First-principles data

When ZrSSe in P2/m, monoclinic is calculated with DFT-HSE06, the calculated E_gap is 1.1 eV. Experimentally, ZrSSe (alloy, P-3m1) has a band gap of 1.32 eV (optical absorption). We ran DFT-PBEsol on Bi3Sb5 in R3m, rhombohedral (+1.5% biaxial strain in the (0001) plane, other dimensions held) (remark: doubtful: the gap is so narrow that the bands may be crossed or inverted) and found that its calculated E_gap is 0.1 eV. We ran DFT-HSE06 on a sheet of BiSbSTe2 (-1% biaxial strain in its plane) and found that its calculated E_gap is 1.3 eV. We ran DFT-r2SCAN on a sheet of MgHgBr4 and found that its calculated E_gap is 2.5 eV. We ran PW91 on Ge3Si2C3 in Amm2, orthorhombic and found that its calculated E_gap is 0.0 eV. We ran HSE06@PBE on CaFCl in P63/mmc, hexagonal and found that its calculated E_gap is 7.2 eV. When tetragonal ruthenium sesquisilicide (-1.5% uniaxial strain along [001]) is calculated with HSE06@PBE, the calculated E_gap is 0.8 eV. When unstrained Ru2Si3 (tetragonal, P-4c2) is measured, the band gap is 0.44 eV (high-temperature phase, above 1200 K, high-temperature resistivity). When GaNO4 in P3221, trigonal is calculated with HSE06@PBE, the calculated E_gap is 5.5 eV.